DFT results

| Formula | Symmetry | System | Functional | Cell volume per atom [A^3/atom] | experiment |
|---|---|---|---|---|---|
| La5Sn3 | P63/mcm | - | PBEsol | 32.8 | - |
| Sc2GaN3 | P-3m1 | - | r2SCAN | 10.7 | - |
| Mg2CdCaTe4 | Cm | - | SevenNet-0 (machine-learned potential) | 37.5 | - |
| HfSiC2 | P-6m2 | - | r²SCAN+rVV10 | 13.0 | - |
| cubic trivanadium silicide | - | +1.5% biaxial strain in the (001) plane | PBEsol | 12.8 | unstrained V3Si (Pm-3n): volume 13.30 Å³/atom (diffraction) |
| MoN2W | Imm2 | -1% uniaxial strain along [010] | PBEsol | 9.8 | - |
| NiPt | R-3m | +2% biaxial strain in the (0001) plane | MEAM (force field) | 13.4 | - |
| Pb3Se2Te | P-3m1 | - | PBE | 31.8 | - |